Simulation summary

Compound, Space group, expt., Functional, Result
7M weberite calcium pyrotantalate, -, -, BLYP, unit-cell edge length a 12.929 Å; lattice constant b 7.512 Å; unit cell dimension c 43.330 Å; β 95.69 deg
cubic CsOs₂O₆, Fd3̄m, a = 10.149 Å (β-pyrochlore), r²SCAN, unit-cell edge length a 10.155 Å
orthorhombic Rb₃Ti₃O(PO₄)₃(P₂O₇), Pca2₁, "a = 18.297, b = 6.304, c = 14.794 Å (orthorhombic, single crystal, 296.15 K, single-crystal XRD, on the paper's own axes)", r2SCAN+D3, unit-cell edge length a 18.247 Å; lattice constant b 6.303 Å; unit cell dimension c 14.776 Å
B33 ZrNi, -, "a = 3.268, b = 9.937, c = 4.101 Å (diffraction, on the paper's own axes)", AM05, unit-cell edge length a 3.252 Å; lattice constant b 9.876 Å; unit cell dimension c 4.024 Å